Calculated properties

With HSE06, we obtain for Mn2CoGe in P4/mmm (-1.5% biaxial strain in the (001) plane) (remark: doubtful: it relaxed to a cell whose proportions differ from the given one's by over 8%) a magnetic moment per atom of 2.5 μB per atom. Experimentally, unstrained Mn2CoGe (F-43m) has a saturation moment per atom of 0.7475 μB (polycrystal, 5 K, SQUID).
With rMS-RPBEl, we obtain for tetragonal MoO₈Ti₂Zr in #89 (P = 4.5 GPa) a magnetic moment per atom of 0.2 μB per atom.
With HSE06, we obtain for rhombohedral F₆MoRa in #166 ((112̄0) biaxial strain, ε = +1%) a magnetic moment per atom of 0.2 μB per atom.
With PBEsol, we obtain for orthorhombic Fe₂Ni₃Pd₃ in #47 a magnetic moment per atom of 1.2 μB per atom.
With WC, we obtain for LaFeO3 in R-3c (spins up-down-up-down) a magnetic moment per atom of 0.0 μB per atom. In experiments on LaFeO3 (orthorhombic perovskite, Pnma), the saturation moment per atom is 0.0088 μB (single crystal, in a saturating field, weak ferromagnetic moment of canted antiferromagnet, bulk).
With r2SCAN, we obtain for monoclinic CoNiPdPt in #10 a magnetic moment per atom of 0.9 μB per atom.
With PBEsol, we obtain for trigonal Co₂IrTi₃ in #164 (under uniaxial strain of +2% in the [11̄00] direction) a magnetic moment per atom of 0.4 μB per atom.
Calculations on orthorhombic Cu₄LiNi₇ in #25 with r2SCAN yield a magnetic moment per atom of 0.3 μB per atom.
Calculations on orthorhombic B₂FeOs₂Zr in #65 (spin spiral, turn angle 120°) with PBEsol yield a magnetic moment per atom of 0.0 μB per atom.
Calculations on tetragonal Cd₄MnPd₅ in #123 (FM state) with v2-sregTM yield a magnetic moment per atom of 0.4 μB per atom.
Calculations on tetragonal FeMnPdPt in #119 with LDA yield a magnetic moment per atom of 0.1 μB per atom.
With LDA, we obtain for tetragonal CdMnS₂ in #115 (lattice parameters set to MnCoS₂ values) a magnetic moment per atom of 0.9 μB per atom.
Calculations on FeB-type MnB in Pnma (-1.5% uniaxial strain along [010]) with PBEsol yield a magnetic moment per atom of 0.9 μB per atom. Experiment gives unstrained MnB (Pnma) a saturation moment per atom of 0.9182 μB (powder, magnetometry).
Calculations on monoclinic Cl₆KNaPu in #8 (+3% biaxial (001) strain at constant perpendicular cell length) with HSE06 yield a magnetic moment per atom of 0.4 μB per atom.
Calculations on orthorhombic EuIn₂ in #74 (lattice parameters set to EuCd₂ values) with N12 yield a magnetic moment per atom of 2.4 μB per atom.
With HISS, we obtain for monoclinic B₄Fe₃Mn in #8 a magnetic moment per atom of 1.3 μB per atom.
With PBEsol, we obtain for tetragonal Os₂PuSi₂ in #139 a magnetic moment per atom of 1.0 μB per atom.
With PBEsol, we obtain for orthorhombic CoFe₂MnNi in #42 (under uniaxial strain of +1% in the [010] direction) a magnetic moment per atom of 1.5 μB per atom.
With r2SCAN, we obtain for trigonal Co₃Fe₇ in #156 a magnetic moment per atom of 2.4 μB per atom. Experiment gives Fe0.7Co0.3 (alloy, bcc, Im-3m) a saturation moment per atom of 2.45 μB.
Calculations on rhombohedral CoGaNi₂O₆ in #146 (+3% biaxial (0001) strain at constant perpendicular cell length) with PBEsol yield a magnetic moment per atom of 0.2 μB per atom.
Calculations on MnPt2Al in Cmmm (+3% biaxial strain in the (010) plane) with HSE06 (remark: not the ground state) yield a magnetic moment per atom of 1.2 μB per atom.
Calculations on monoclinic CrI₄Li₂ in #12 with r2SCAN yield a magnetic moment per atom of 0.0 μB per atom.
With OFR2, we obtain for orthorhombic CoMn₂Ni in #65 a magnetic moment per atom of 0.8 μB per atom.
Calculations on Mn2Fe4SiGe in P4/mmm with PBEsol yield a magnetic moment per atom of 0.8 μB per atom.
Calculations on Fe2Au6Cu in C2/m with r2SCAN+SOC yield a magnetic moment per atom of 0.8 μB per atom.
Calculations on tetragonal NbO₄Ti in #119 (lattice parameters set to HfNbO₄ values) with r2SCAN yield a magnetic moment per atom of 0.1 μB per atom.
Calculations on hexagonal FeSbSc in #186 (↑↓↑↓ spin stacking of (112̄0) planes) with PBEsol yield a magnetic moment per atom of 0.0 μB per atom.
With r2SCAN, we obtain for cubic Cu₃Fe₄O₁₂Y in #204 (all spins aligned parallel) a magnetic moment per atom of 0.7 μB per atom.
With HSE03, we obtain for rhombohedral Hf₂Mn₃Nb in #166 a magnetic moment per atom of 1.1 μB per atom.
Calculations on NiO in Fm-3m (+1.6% biaxial strain in the (001) plane) with revTPSS (remark: not the ground state) yield a magnetic moment per atom of 1.0 μB per atom.
With HSE06, we obtain for trigonal AlF₆NiTl in #149 ((0001) biaxial strain, ε = +3.6%) a magnetic moment per atom of 0.2 μB per atom.
With BEEF-vdW, we obtain for CoAu4Mg3 in I4/mmm a magnetic moment per atom of 0.2 μB per atom.